First-principles data

crystal	space group	case	functional	remark	magnetic moment [μB per atom]	measured
Mn₃Al₅	No. 65	-1.5% equibiaxial strain in (001)	GGA-PBEsol	-	0.0	-
RuIr₄Ni₅	No. 156	-	AM05	-	0.2	-
MnCN₂	No. 187	-	AM05	-	0.0	-
TaMnIr₆	No. 123	parallel spin alignment	DFT-LDA	-	0.3	-
FeCo2Ga	Fm-3m	-	BEEF-vdW	-	1.3	saturation moment per atom = 1.26 μB
CdMnTe₂	No. 160	-	rSCAN	not the ground state	1.2	-
NpP	No. 194	-	HSE	doubtful: it relaxed to a cell whose proportions differ from the given one's by over 8%	2.0	-
Mn₇CuO₈	No. 123	constrained to the Mg₇CuO₈ lattice	r²SCAN+rVV10	-	2.1	-
Co₂NiMoO₆	No. 146	-	HSE	doubtful	0.4	-
CaFe4Sb12	Im-3	-	r²SCAN	-	0.1	-
Ti₃VO₈	No. 71	-	GGA-PBEsol	-	0.1	-
CoNi₅Ge₃	No. 38	-	GGA-PBEsol	-	0.0	-
Na₃Mn₂BiO₆	No. 12	P = 15 GPa	PBEsol+U	-	0.0	-
Ce₂NOCl	No. 156	-	PBEsol+U	-	0.4	-
BiMnO₃	No. 15	ferromagnetic	HSE	-	0.8	BiMnO3 (monoclinic perovskite, C2/c): saturation moment per atom = 0.72 μB
TiBi₂FeO₆	No. 146	-	HSE	-	0.4	-
FeMn₂TiO₆	No. 146	-	GGA-PBEsol	-	0.6	-
Fe₂SiGe	No. 4	-	AM05	-	0.5	FeSi0.5Ge0.5 (alloy, P213): saturation moment per atom = 0.1 μB (polycrystal, spontaneous moment)
NpCo2Ge2	I4/mmm	-	DFT-LDA	-	0.8	-
RuCoCuAl	No. 99	applied [001]–[110] shear of +6.75%	HSE12s	doubtful: the run may have ended in a false, metastable or unconverged electronic or spin state	0.7	-
K₂Pd₂CoS₄	No. 69	alternating spin-up and spin-down (100) planes	r²SCAN	-	0.0	-
BaIrPtO₆	No. 149	+0.5% equibiaxial strain in (0001)	OFR2	-	0.3	-
Mn₃Rh	No. 115	applied [001]–[110] shear of +5.4%	r²SCAN	-	0.0	-
Ti₅VFe₆	No. 71	-	r²SCAN	doubtful	0.1	-